In experiments on MnO2 (P42/mnm), the ordered moment is 2.34 μB (for Mn). DFT (LDA) gives ramsdellite MnO₂ in Pnma a maximum site-projected spin moment of 2.173 μ_B.
DFT-PBEsol gives Sr2TiSnO6 in P4/mcc a volume of 12 Å^3/atom.
DFT-PBE gives K2AgBi in Cmcm (-1.5% uniaxial strain along [100]) a longest Bi–neighbour distance in the first coordination sphere of 2.822 Å and a ⟨ε⊥⟩ of 0.216 %.
DFT-PBE predicts that Pb₂SeTe in R3̄m has a volume of 32 Å^3/atom.
DFT-PBEsol predicts that MoSn₂ in P6₂22 (remark: without LO-TO splitting) has a maximum zone-center phonon frequency (no LO-TO splitting) of 214 cm⁻¹.
DFT-r2SCAN gives Ca₂WTeO₈ in I4̄ (remark: doubtful) a hole effective mass mh* harmonically averaged over directions of 2.945 m_0.
optB88-vdW gives CsCl-type RuSi (ε_biax = +2% in the (001) plane) a volume of 13 Å^3/atom.
SevenNet-0 (machine-learned potential) predicts that ScInSi₂O₇ in C2/c has a ΔEf of -2.7 eV/atom.
WC gives Rb₄PtPdC₄ in P3̄m1 a theoretical lowest direct bandgap of 1.395 eV.
Experimentally, Pt (Fm-3m) has a bulk modulus of 276.4 GPa (300 K). rVV10 gives Pt a B0 of 226 GPa.
WC predicts that Cs₂Ga₂SO₃ in R3̄m (remark: doubtful) has a hole effective mass mh* harmonically averaged over directions of 2.268 m_0.
HSEsol predicts that vacancy-ordered double perovskite Cs₂SnBr₆ in Fm3̄m has a theoretical VBM–CBM gap of 2.3 eV.
PBE+U predicts that V2FeO3F3 in P21 has a maximum site-projected spin moment of 3.740 μ_B.
rSCAN gives PbSb in I4̄m2 (remark: doubtful) an electronic DOS in a window of about ±0.2 eV centered on the Fermi energy of 0.426 states/eV per atom and a mean Fermi velocity ⟨vF⟩ of 10.36 10⁵ m/s.
DFT-r2SCAN predicts that Sc₆In₂CN in Fm3̄m has a volume of 18 Å^3/atom.
HSEsol gives Sn₄S₃Se₅ in Cm (ε_biax = -1% in the (100) plane) a theoretical lowest direct bandgap of 1.289 eV.
DFT-PBEsol gives TaW6Mo in P2/m an electronic DOS in a window of about ±0.2 eV centered on the Fermi energy of 0.426 states/eV per atom.
PBE+U gives MnSiO₄ in P2₁3 a total magnetic moment per atom of 0.5 Bohr magnetons per atom.
DFT-PBEsol gives Sc₃AlN₄ in P2₁/m a ΔEf of -1.8 eV/atom.
DFT-r2SCAN predicts that zinc-blende TaC (remark: doubtful: it includes the strain energy of another functional's geometry) has a relative energy (rocksalt phase = 0) of 559.7 meV per atom.
r²SCAN+D3(BJ) predicts that Sn₆PbSi₃ in Cm (-4.5% [100] uniaxial strain, lateral dimensions fixed) has an electronic DOS in a window of about ±0.2 eV centered on the Fermi energy of 0.025 states/eV per atom.
DFT-HSE06 predicts that GeSc₂Sb₂Te₇ in P3m1 has a theoretical lowest direct bandgap of 0.770 eV.
AM05 predicts that SnGeP2 in I-42d has a volume of 22 Å^3/atom.
As measured, CuAlO2 (delafossite, R-3m) has a highest zone-centre phonon of 767 cm⁻¹ (powder, Raman spectroscopy). MACE-MPA-0 (machine-learned potential) gives CuAlO₂ in P4mm (remark: without LO-TO splitting) a maximum zone-center phonon frequency (no LO-TO splitting) of 719 cm⁻¹.